Calculated properties

DFT-PBEsol predicts that the (010) surface of HfTiGe2 (Amm2) (5.7 Å film) has a work function of 4.1 eV. MS2 gives a film with its surfaces parallel to the (0001) planes of Re₃Ni (~9 Å thick) a work function of 5.4 eV. DFT-PBEsol predicts that a (111) slab of CuAl₃ (Pm3̄m, #221) (d_slab = 4.5 Å) has a work function of 4.3 eV. DFT-r2SCAN gives Bi_Se in a sheet of HfNbSeSTe₂ (sublattice concentration 1/6) a work function of 4.7 eV. DFT-PBE predicts that a (010) slab of AgSe (C2/c, #15) (d_slab = 6.2 Å) has a work function of 4.8 eV. revPBE predicts that a (112̄0) slab of CaGa₂ (P6₃/mmc, #194) (d_slab = 9.0 Å) has a work function of 3.3 eV. DFT-PBEsol predicts that a (100) slab of Hf₃Ge₂ (P4/mbm, #127) (d_slab = 3.5 Å) has a work function of 4.0 eV. DFT (LDA) predicts that the (0001) surface of Au2InGa2 (P63/mmc) (6.4 Å film) (remark: doubtful: the k-mesh, or the interpolation on it, may be too coarse) has a work function of 4.3 eV. DFT-r2SCAN gives a (110) slab of LiMg₂Ga (Fm3̄m, #225) (d_slab = 9.2 Å) a work function of 3.9 eV. DFT (LDA) predicts that a (111) slab of Ru (ruthenium) (Fm3̄m, #225) (d_slab = 8.8 Å) has a work function of 5.3 eV. In the lab, Ru (hexagonal close packed, P63/mmc) shows a work function of 4.71 eV. DFT-PBEsol gives a (112̄0) slab of WP (tungsten phosphide) (P6̄m2, #187) (d_slab = 8.0 Å) a work function of 4.7 eV. DFT-PBE predicts that a sheet of 2H-TaS2 (P63/mmc) (1 layer) has a work function of 5.9 eV. When TaS2 (P63/mmc) is measured, the work function is 5.6 eV. DFT-PBE predicts that a (100) slab of TaAs (tantalum arsenide) (I4₁md, #109) (d_slab = 6.9 Å) has a work function of 4.8 eV. DFT-PBE gives a film with its surfaces parallel to the (112̄0) planes of BaSi₂ (barium disilicide) (~10 Å thick) a work function of 3.1 eV. DFT-r2SCAN predicts that a (010) slab of Zr₂NbCN₂ (Imm2, #44) (d_slab = 9.0 Å) has a work function of 2.6 eV. DFT-PBEsol predicts that a (001) slab of FeB-type titanium monosilicide (d_slab = 5.0 Å) has a work function of 4.4 eV. DFT-PBE gives a (112̄0) slab of SiC (silicon carbide) (P3m1, #156) (d_slab = 4.6 Å) a work function of 4.8 eV. Measurements on SiC (phase not stated) find a work function of 3.5 eV (apparent (Richardson) work function, thermionic emission). vdW-DF-cx predicts that the (010) surface of VMo4 (Fmmm) (4.4 Å film) has a work function of 4.3 eV. DFT (LDA) gives a (100) slab of PdAg₃ (I4/mmm, #139) (d_slab = 4.1 Å) a work function of 5.1 eV. DFT-r2SCAN gives a (100) slab of Fe₄Co (C2/m, #12) (d_slab = 6.9 Å) (remark: doubtful) a work function of 4.5 eV. DFT-PBE predicts that a (112̄0) slab of TiNiSi₄ (R3̄m, #166) (d_slab = 5.5 Å) has a work function of 4.6 eV. DFT (LDA) predicts that a (010) slab of HfZr₂N₃ (Immm, #71) (d_slab = 9.1 Å) has a work function of 2.5 eV. DFT-PBEsol predicts that the (11-20) surface of AlB2-type HfB2 (P6/mmm) (10.9 Å film) has a work function of 4.5 eV. Experimentally, HfB2 (P6/mmm) has a work function of 3.54 eV (extrapolated to 0 K from linear high-temperature dependence). revPBE gives a (112̄0) slab of Pb₂SSe (R3̄m, #166) (d_slab = 6.4 Å) a work function of 4.2 eV. PBE+D3(BJ) gives the (11-20) surface of Li2Si (R-3m) (8.6 Å film) a work function of 3.1 eV. DFT (LDA) gives a (001) slab of MnP-type platinum monogermanide (d_slab = 6.1 Å) a work function of 4.9 eV. DFT-PBE gives a (110) slab of Pt (platinum) (d_slab = 4.2 Å) a work function of 5.3 eV. Experimentally, it has a work function of 5.5 eV (single crystal, (110) face). DFT-r2SCAN predicts that a (112̄0) slab of L11 CuNi (d_slab = 8.7 Å) has a work function of 4.5 eV. DFT-PBEsol predicts that a film with its surfaces parallel to the (111) planes of ScPt₃ (~9 Å thick, outermost Sc replaced by La) has a work function of 3.1 eV. DFT-PBE gives a (100) slab of WMoSi₄ (C2/m, #12) (d_slab = 3.9 Å) a work function of 4.5 eV. DFT-PBE gives a (100) slab of TiAl3-type VPt₃ (d_slab = 3.8 Å) a work function of 5.1 eV. DFT-PBE predicts that a (010) slab of ScInN₂ (C2/m, #12) (d_slab = 4.9 Å) has a work function of 4.1 eV.